Simulation summary

In experiments on C8H6N2O2S4 (P-1) at ambient pressure, the volume is 12.81 Å³/atom (298 K, diffraction). rVV10 predicts that C<sub>8</sub>H<sub>6</sub>N<sub>2</sub>O<sub>2</sub>S<sub>4</sub> (P-1) (6 GPa) has a volume of 10.0 Å³/atom.
DFT (PBEsol) predicts that Ta<sub>3</sub>Mo<sub>2</sub>CN<sub>4</sub> (P3m1) has a bulk modulus of 363 GPa.
r²SCAN+D3(BJ) gives HfSTe (Aem2) (+6.75% shear strain between [001] and [010]) a mean distance to the nearest neighbour of 2.628 Å, a shortest distance from Hf to its first shell of neighbours of 2.517 Å and a longest distance from Hf to its first shell of neighbours of 2.561 Å.
r2SCAN meta-GGA gives Ag<sub>2</sub>MnSeO<sub>6</sub> (R3) (remark: doubtful) a hole mass (harmonic mean over directions) of 2.257 m_e.
In experiments on unstrained UHg2 (P6/mmm), the volume is 23.00 Å³/atom (diffraction). MACE-MPA-0 (machine-learned potential) predicts that UHg<sub>2</sub> (P6/mmm) ((0001)-plane biaxial strain: +1.2%) has a volume of 23.5 Å³/atom.
r2SCAN meta-GGA predicts that Y<sub>2</sub>WMoGe<sub>2</sub>C (Cm) (uniaxially strained by +1.5% along [001]) has an energy relative to the unstrained cell of 1.875 meV/atom and a uniaxial stress, positive in tension of 2.298 GPa.
WC predicts that Y<sub>2</sub>Au<sub>5</sub>P<sub>2</sub> (P4/mmm) has a density of states within about 0.2 eV of the Fermi level of 0.452 states/eV per atom.
Experimentally, unstrained BiFeO3 (R3c) has an ordered moment of 3.8 μB (for Fe, approximate). r2SCAN meta-GGA gives rhombohedral bismuth ferrite (+6.75% [1-100]/[0001] shear strain) a largest spin moment on one atom of 3.949 μB, an energy relative to the unstrained cell of 6.238 meV/atom and a shear stress of 2.264 GPa.
HSE06 hybrid DFT gives TiFeSe2F2 (Pm) a magnetic moment of 0.67 μB/atom.
HSE06+D3(BJ) gives TaTi2Se4Te2 (P3m1) (+2% biaxial strain in the (0001) plane) (remark: doubtful: the average over energy may be far from the value at the Fermi level itself, and can even change the other way) a density of states within about 0.2 eV of the Fermi level of 0.438 states/eV per atom.
MACE-MPA-0 (machine-learned potential) predicts that VPd<sub>7</sub>Ge<sub>2</sub> (I4/mmm) has a volume of 16.0 Å³/atom.
In experiments on unstrained C7H4Cl2O (P21), the volume is 12.56 Å³/atom (120 K, diffraction). rVV10 predicts that C<sub>7</sub>H<sub>4</sub>Cl<sub>2</sub>O (P2<sub>1</sub>) ((001)-plane biaxial strain: +3%) has a volume of 12.5 Å³/atom.
GFN1-xTB (tight binding) gives Pb<sub>4</sub>MgSe<sub>3</sub>Te<sub>2</sub> (R-3m) a volume of 26.4 Å³/atom.
r²SCAN+D3(BJ) gives La<sub>2</sub>SbBr<sub>2</sub> (P-3m1) a density of 5.348 g/cm³, a mean distance to the nearest neighbour of 3.120 Å, a lattice constant a of 4.480 Å, a lattice constant c of 9.990 Å and a mean distance from the Sb site to its 6 nearest neighbours of 3.169 Å.
r2SCAN meta-GGA predicts that TiPdGe (Pnma) (at 10 GPa) has a density of states within about 0.4 eV of the Fermi level of 0.372 states/eV per atom.
PET-OMat-S (machine-learned potential) gives Mn<sub>2</sub>Fe<sub>3</sub>Co<sub>2</sub>Pt (C2/m) (uniaxially strained by +3.6% along [001]) an energy relative to the unstrained cell of 5.015 meV/atom and a uniaxial stress, positive in tension of 3.502 GPa.